Computed values

- TiSi3O8 in P3, neutral v(O) defect (site 1 of 4), 36 atoms/cell: SOGGA calculated max. energy gap near E_F 3.968 eV, calculated ε(lowest unoccupied) − ε(highest occupied) 3.968 eV
- In5NAs4 in I-4, Hg(In) defect (next to 4 As), 1/20 substitution: r²SCAN lattice parameter a 9.259 Å, unit cell dimension c 5.898 Å, ⟨d⟩ from the doped site to its 4 NNs 2.625 Å, atomic volume change ΔΩ/Ω_0 -0.053 %
- Pd3AgCu2 in P4/mmm, neutral H interstitial, 24-atom cell: MS-B86bl average DOS within approximately ±0.4 eV of the Fermi level 0.912 states/eV per atom
- germanium(IV) sulfide in Fdd2, Co(Ge) defect (site 1 of 2), 1/12 substitution: GAM (remark: doubtful: it includes the strain energy of another functional's geometry) substitution energy 2.68 eV
- IrRh8 in I4/mmm, neutral Ir(Rh) defect (next to 2 Ir and 10 Rh), Ir-rich limit, 27-atom supercell: SevenNet-l3i5 (machine-learned potential) E_form -0.07 eV
- Ti4Ta4W3 in C2/m, (110) surface, 8.9 Å film: r2SCAN+SOC vacuum work function 4.35 eV
- Al8C3N4 in R-3m: HSE average DOS within approximately ±0.4 eV of the Fermi level 0.073 states/eV per atom
- Y2InSn2 in P4/mbm, neutral v(In) defect, 30 atoms/cell: r²SCAN average DOS within approximately ±0.4 eV of the Fermi level 0.425 states/eV per atom
- RbK2Bi(11-20) surface in P-6m2, 9.3 Å thick: HISS+SOC (remark: doubtful: the k-mesh, or the interpolation on it, may be too coarse) electron affinity (EA) 2.72 eV
- Cs2Ga3 in Fmmm, neutral F interstitial, 30-atom cell: r²SCAN largest displacement of a host atom 0.503 Å
- FeRh4ZnPb2 in P4/mmm: r²SCAN average DOS within approximately ±0.4 eV of the Fermi level 0.487 states/eV per atom, spin polarization P close to the Fermi level -39.89 %, maximum local spin moment 3.425 μB
- Ba3Hf2MoO9 in P-3m1, neutral O vacancy (next to 1 Hf and 1 Mo), 30-atom cell: r2SCAN+D3(BJ)-ATM average DOS within approximately ±0.4 eV of the Fermi level 0.132 states/eV per atom, spin polarization P close to the Fermi level 94.76 %, total spin magnetic moment of the cell 6 μB, maximum local spin moment 1.658 μB
- CaCr2B6 in Immm, neutral v(Cr) defect, 27-atom simulation cell, with respect to the elemental phases: r2SCAN+rVV10 (remark: doubtful: it includes the strain energy of another functional's geometry) E_form 2.92 eV
- cadmium(II) sulfide(010) surface in Pmmn, 6.4 Å thick: DFT-LDA electron affinity (EA) 4.56 eV; vs measured: CdS (P63mc): electron affinity = 4.8 eV (single crystal, photoemission)
- Zr2TiTe6 in C2/m, atomically thin sheet, 2L: r2SCAN+D3(BJ) vacuum work function 4.99 eV
- Nb7Rh in R-3m, neutral Rh(Nb) defect (site 1 of 3), 32 atoms/cell: HSEsol average DOS within approximately ±0.4 eV of the Fermi level 0.684 states/eV per atom
- YFe4As2 in P4_2/mnm: r²SCAN average DOS within approximately ±0.4 eV of the Fermi level 0.479 states/eV per atom, spin polarization P close to the Fermi level -55.93 %, maximum local spin moment 2.807 μB
- Pd2B(001) surface in Pnnm, 6.2 Å thick: BEEF-vdW vacuum work function 5.12 eV
- Sr2PdAg(110) surface in Fm-3m, 13.2 Å thick: r²SCAN (remark: doubtful) average DOS within approximately ±0.2 eV of the Fermi level 0.522 states/eV per atom
- Mn3Co in I4/mmm: BEEF-vdW average DOS within approximately ±0.4 eV of the Fermi level 1.471 states/eV per atom, spin polarization P close to the Fermi level 4.53 %, maximum local spin moment 0.309 μB
- Sr2MnTeO6 in I4/m: HSE (remark: not the ground state) magnetization M 0.50 μB per atom
- Sr4RhAg, (010) thin film, with a thickness of about 14 Å, orientation given in the ordered crystal's own axes: r²SCAN average DOS within approximately ±0.2 eV of the Fermi level 0.635 states/eV per atom
- Y3Co2Ni(110) surface in P4/mmm, 9.4 Å thick: r²SCAN magnetization M 0.21 μB per atom
- rock salt cerium mononitride: r²SCAN average v_F 2.325 10⁵ m/s
- InGa3N2As2 in P3m1, (11-20) surface, 3.6 Å film: GGA-PBEsol electron affinity (EA) 3.56 eV
- TaRhZn2 in P4mm, neutral v(Ta) defect, 32 atoms/cell: r2SCAN+D3(BJ) average DOS within approximately ±0.4 eV of the Fermi level 0.441 states/eV per atom
- In2SeS in Pmn2_1: MACE-MPA-0+D3(BJ) (machine-learned potential) (remark: without LO-TO splitting) highest-frequency Γ mode without LO–TO splitting 282 cm^-1
- BaSr3Sb2O(100) surface in I4mm, 9.9 Å thick: r²SCAN mean NN distance 2.840 Å, film thickness measured between the outermost atomic centers 7.974 Å, shortest interatomic distance d_min 2.432 Å
- CrPd3Cu3 in P63/m: GGA-PBEsol (remark: not the ground state) lattice parameter a 6.952 Å, unit cell dimension c 4.398 Å, calculated density 10.14 g/cm^3, mean NN distance 2.542 Å, shortest interatomic distance d_min 2.534 Å
- CoPdNi2 in P4/mmm, Zn(Co) defect, 1/8 substitution: r2SCAN+rVV10 average DOS within approximately ±0.4 eV of the Fermi level 1.000 states/eV per atom, spin polarization P close to the Fermi level -66.77 %, total spin magnetic moment of the cell 26.38 μB, maximum local spin moment 2.062 μB
- MgCuP(10-10) surface in P-62m, 5.4 Å thick: BEEF-vdW vacuum work function 3.84 eV
- CoPtSe4, Ga substituting for Co in a sheet, 1 in 6: r²SCAN average DOS within approximately ±0.4 eV of the Fermi level 0.746 states/eV per atom